compound	space group	system	experiment	method	remark	result
Ni7Al2Ge2	P-6m2	-1.5% biaxial strain in the (0001) plane	-	PBEsol	-	theoretical E_g 0.00 eV
LiInO2	R-3m	-1.5% uniaxial strain along [0001]	-	PBE+D3(BJ)	without LO-TO splitting	highest-frequency Γ mode without LO–TO splitting 484 cm-1
LuFe2O4	R-3m	ferromagnetic (10-10) sheets with alternating magnetization	LuFe2O4 (R-3m): net moment 0.414 μB/atom (a saturated moment, from the magnetisation)	PBE	-	total magnetic moment per atom 0.00 Bohr magnetons per atom
Ag3PS4	Pmn21	-	-	LDA	-	effective mass of electrons 0.22 m0
Zn4Te3S	P-43m	-0.8% biaxial strain in the (001) plane	-	PBEsol	doubtful	effective mass of electrons 0.10 m0
SiC	Cm	-	SiC (4H, P63mc): band gap 3.26 eV (below 5 K)	GW (G0W0 from PBE)	-	theoretical E_g 2.93 eV
TaNbCo4	R-3m	-	-	r2SCAN	doubtful: it includes the strain energy of another functional's geometry	formation energy from the elements -0.07 eV atom⁻¹
Ge2STe	Pm	-	-	PBE	-	shortest Ge nearest-neighbour distance 2.436 Å; maximum first-shell bond length around germanium 2.546 Å
wurtzite MgTe	-	+2% equibiaxial strain in (0001)	unstrained MgTe (β, wurtzite, P63mc): band gap 3.49 eV (direct)	PBE0@PBE	-	theoretical lowest direct bandgap 3.581 eV
Hf3V2Se10	P-3m1	-1.5% equibiaxial strain in (0001)	-	PBE+D3(BJ)	-	cell volume per atom 21.6 Å^3/atom
InAuCu	Imma	-	-	SCAN	-	average DOS within approximately ±0.2 eV of the Fermi level 0.297 states/eV per atom
KLiTa2O6	C2	-1% equibiaxial strain in (010)	-	PBEsol	-	harmonic mean of the directional hole effective masses 1.570 m0; elastic strain energy 1.506 meV atom⁻¹; average in-plane stress (σ_xx + σ_yy)/2 (tensile > 0) -1.521 GPa
B2SbAs	P-4m2	-	-	GW (G0W0 from PBE)	-	theoretical E_g 1.29 eV
ZrTi2Cr2N5	R3m	+2% axial strain in the [0001] direction	-	PET-OMat-S (machine-learned potential)	-	cell volume per atom 9.9 Å^3/atom
RbLiCd2Cl6	P4/mmm	at 3 gigapascals	-	BLYP	doubtful	harmonic mean of the directional hole effective masses 0.631 m0
CuAu-ordered Al0.5Ga0.5As	-	-1% axial strain in the [100] direction	-	GW (G0W0 from PBE)	-	theoretical E_g 1.78 eV